Crystal	Space group	System	Functional	Remark	Result	experiment
La2IrTe	R-3m	-	r²SCAN	-	ΔE_f -1.3 eV per atom	-
Ga2In5P5As2	#160	-1.5% biaxial strain in the (0001) plane	PET-MAD-S 1.6 (machine-learned potential)	without LO-TO splitting	highest Γ-point phonon frequency 366 cm^-1	-
Zn3CdSe3Te	#160	-	HISS	-	calculated E_g^dir 2.175 eV; directional harmonic mean hole mass ⟨1/m_h*⟩⁻¹ 0.315 mₑ; G_VRH 25.79 GPa; Young's modulus (Voigt–Reuss–Hill average) 67.60 GPa; elastic stiffness constant C11 101.1 GPa; elastic stiffness constant C12 43.66 GPa	-
Ga4Ta4Sc3Hf	#107	-4.5% uniaxial strain along [100]	r²SCAN	doubtful	elastic strain energy 34.95 meV per atom	-
akimotoite (MgSiO3)	R-3	+1.5% uniaxial strain along [1-100], other dimensions held	rigid-ion Morse (force field)	-	elastic strain energy 2.208 meV per atom; uniaxial stress σ (positive in tension) 4.898 GPa	-
TiAgRbF6	#149	-	LDA	-	ΔE_f -2.9 eV per atom	-
NiMoTiHf	#216	-	r²SCAN	-	density 10.11 g/cm3; average nearest-neighbour interatomic distance 2.729 Å; lattice parameter a 6.302 Å; average of the 8 shortest interatomic distances from the Ni site 2.729 Å	-
Al2Cu3Ag	#156	-	PET-OMat-S (machine-learned potential)	-	G_VRH 18.87 GPa; Young's modulus (Voigt–Reuss–Hill average) 53.54 GPa; elastic stiffness constant C11 154.7 GPa; elastic stiffness constant C12 97.08 GPa; elastic stiffness constant C13 72.54 GPa; elastic stiffness constant C33 201.0 GPa	-
Mo2HfSi2C5	#156	on the lattice of TiMo2Si2C5	HSE06	-	frequency of the lowest Γ-point optical mode (negative values denote imaginary frequencies) -40.89 cm^-1	-
Au3Na2KP2	#166	+1.5% shear strain between [1-100] and [0001]	r²SCAN	-	frequency of the lowest Γ-point optical mode (negative values denote imaginary frequencies) 27.64 cm^-1	-
Mn2TiO6	#162	-	r2SCAN+rVV10	not the ground state	magnetic moment 0.7 μ_B/atom	-
lead monosulfide (PbS)	#11	at 6 GPa	DD-RSH-CAM	-	calculated VBM–CBM gap 0.6 eV	PbS (NaCl type, Fm-3m) at ambient pressure: band gap = 0.42 eV (300 K, direct)
fluorite-type In2Au	-	-	PET-OMAD-S (machine-learned potential)	-	G_VRH 15.24 GPa; Young's modulus (Voigt–Reuss–Hill average) 42.53 GPa; elastic stiffness constant C11 85.28 GPa; elastic stiffness constant C12 58.81 GPa; elastic stiffness constant C44 16.74 GPa; VRH Poisson's ratio 0.395	-
AuK5O2Te	#123	-	PET-OMAD-S (machine-learned potential)	-	G_VRH 11.23 GPa; Young's modulus (Voigt–Reuss–Hill average) 29.03 GPa; elastic stiffness constant C11 43.18 GPa; elastic stiffness constant C12 8.37 GPa; elastic stiffness constant C13 13.34 GPa; elastic stiffness constant C33 56.72 GPa	-
HgSr	#221	-	PBEsol	-	electronic DOS in a window of about ±0.2 eV centered on the Fermi energy 0.639 states/eV per atom; Fermi velocity averaged over the Fermi surface 6.278 10⁵ m/s; G_VRH 19.69 GPa; Young's modulus (Voigt–Reuss–Hill average) 49.47 GPa; elastic stiffness constant C11 56.32 GPa; elastic stiffness constant C12 22.62 GPa	-
Cu2CdSiSe4	Pmn21	+2% uniaxial strain along [100], other dimensions held	PBEsol	without LO-TO splitting	highest Γ-point phonon frequency 396 cm^-1	-
TaRbSI4	#5	-	HSE06+D3	-	volume 39 Å^3/atom	-
Mg2Pd3In	R-3m	-	MACE-MPA-0 (machine-learned potential)	without LO-TO splitting	highest Γ-point phonon frequency 278 cm^-1	-
Co2SbAsO2	#4	-	HSE06	without LO-TO splitting	highest Γ-point phonon frequency 589 cm^-1	-
W3NbSi8	#47	-	HSE06	-	calculated VBM–CBM gap 0.0 eV	-
molybdenum(IV) selenide (MoSe2)	#205	-	SevenNet-l3i5 (machine-learned potential)	-	ΔE_f -0.2 eV per atom	MoSe2 (P63/mmc): formation enthalpy = -234.4 kJ/mol, or -0.8098 eV/atom (298 K, fluorine combustion calorimetry)
wurtzite gallium mononitride	#186	+2% biaxial strain in the (11-20) plane	r²SCAN	without LO-TO splitting	highest Γ-point phonon frequency 665 cm^-1	unstrained GaN (P63mc): highest zone-centre phonon = 692 cm⁻¹ (300 K, inelastic x-ray scattering)
GaY2BP4	Pm	-	WC	-	calculated VBM–CBM gap 0.0 eV	-
Pd2NiTi	#123	at 6 GPa	TM	-	volume 13 Å^3/atom	-